First-principles data

At the HSEsol level, indium sulphide (space group R-3c) shows a volume of 21.5 Å³/atom. Experimentally, it has a volume of 21.83 Å³/atom (diffraction). At the r²SCAN level, LuMg2 (space group Fd-3m) shows a volume of 24.7 Å³/atom. According to r²SCAN, Ba4Ag3Mn2O4S4 (space group Ibam) has a volume of 19.4 Å³/atom. At the r²SCAN level, CsS3 (space group P-1) shows a volume of 31.9 Å³/atom. Measurements on it find a volume of 30.64 Å³/atom (diffraction). At the r²SCAN level, Ti2FeSi2 (space group C2/m) shows a volume of 14.0 Å³/atom. According to r²SCAN, Ca3Ta2O8 (space group I41/a) has a volume of 13.1 Å³/atom. According to r2SCAN+rVV10, LiMgPO4 (space group Pnma) has a volume of 9.8 Å³/atom. Experiment gives it a volume of 10.05 Å³/atom (diffraction). At the r²SCAN level, Cr8Ru (space group I4/mmm) shows a volume of 13.0 Å³/atom. At the r²SCAN level, Mg3FeAl3Ge2 (space group P-62m) shows a volume of 16.7 Å³/atom. According to r²SCAN, MgZn4Te5 (space group I-4) has a volume of 29.6 Å³/atom. At the B3LYP level, Cu2SiS3 (space group Cmc21) shows a volume of 18.8 Å³/atom. At the r2SCAN+rVV10 level, Mo9NiSi6 (space group Cm) shows a volume of 13.9 Å³/atom. At the r²SCAN level, UAl (space group Cmcm) shows a volume of 19.3 Å³/atom. At the r²SCAN level, SrRuO4 (space group I41/a) shows a volume of 14.6 Å³/atom. At the r2SCAN+rVV10 level, SrCuSF (space group P4/nmm) shows a volume of 16.5 Å³/atom. Experimentally, SrCuSF (P4/nmm) has a volume of 16.94 Å³/atom (diffraction). According to r2SCANh, In5P3Te3 (space group Cm) has a volume of 30.1 Å³/atom. At the r²SCAN level, Li2Ti4O9 (space group P-3c1) shows a volume of 10.1 Å³/atom. At the r²SCAN level, Sc3Sb2Se (space group Immm) shows a volume of 23.8 Å³/atom. At the r²SCAN level, Ca3Rh4Ge4 (space group I-43m) shows a volume of 19.7 Å³/atom. At the r²SCAN level, CaPtTeO6 (space group P312) shows a volume of 13.1 Å³/atom. According to r2SCAN+D4, TiOBr (space group Pmmn) has a volume of 18.9 Å³/atom. Measurements on it find a volume of 18.77 Å³/atom (diffraction). According to r²SCAN, δ-aluminum oxide hydroxide (space group Pmn21) has a volume of 7.0 Å³/atom. Experimentally, it has a volume of 7.05 Å³/atom (diffraction). According to r2SCAN+rVV10, Mg2CdS3 (space group Fdd2) has a volume of 23.3 Å³/atom. According to r²SCAN, Zr3ZnS (space group Cmcm) has a volume of 19.7 Å³/atom. At the r2SCAN+rVV10 level, Ti2TaCo (space group P4/mmm) shows a volume of 15.3 Å³/atom. At the r²SCAN level, Sc5ZrCo4 (space group P4/mmm) shows a volume of 17.2 Å³/atom. According to r²SCAN, Ta2Nb3Mo2 (space group R-3m) has a volume of 17.2 Å³/atom. According to r²SCAN, SrAgTeF (space group P4/nmm) has a volume of 22.7 Å³/atom. At the r²SCAN level, SnSb2Te3 (space group P3m1) shows a volume of 33.1 Å³/atom. According to r²SCAN, germanium(II) oxide (space group P212121) has a volume of 15.4 Å³/atom. At the r²SCAN level, Ti4Fe2As3 (space group Amm2) shows a volume of 14.6 Å³/atom. According to r²SCAN, YPdGe2 (space group Immm) has a volume of 19.3 Å³/atom.